formula; space group; system; theory; result; observed
WZrN₂; Pmma; -; LAK; density of states within about 0.2 eV of the Fermi level 0.280 states/eV per atom; -
MnFeNi₆; P4/mmm; +0.8% biaxial strain parallel to (001); LDA; volume 10.4 Å³/atom; -
V₄WCN₄; P3m1; -; PET-OMat-S (machine-learned potential); "elastic constant C44 184.3 GPa; Poisson's ratio (Hill average) 0.231; longitudinal speed of sound in a polycrystal 8.698 km/s; transverse speed of sound in a polycrystal 5.142 km/s; elastic Debye temperature 811.8 K"; -
Mn₂AuAl; P4/mmm; -; PBE; net magnetic moment 0.00 μB/atom; -
Sr₂La₂Cr₄O₁₁; Cmmm; -; PBE+U; "lattice constant a 7.951 Å; lattice constant b 15.60 Å; lattice constant c 3.930 Å"; -
InAl₃O₆; R3; -; GW (G₀W₀@PBE); calculated band gap 5.57 eV; -
HfZrN₂; P6̄m2; -0.75% strain applied along the [11̄00] axis; PBEsol; volume 11.5 Å³/atom; -
CdI2-type PtSe₂; -; -; PBE+rVV10L; volume 20.8 Å³/atom; volume = 20.18 Å³/atom (diffraction)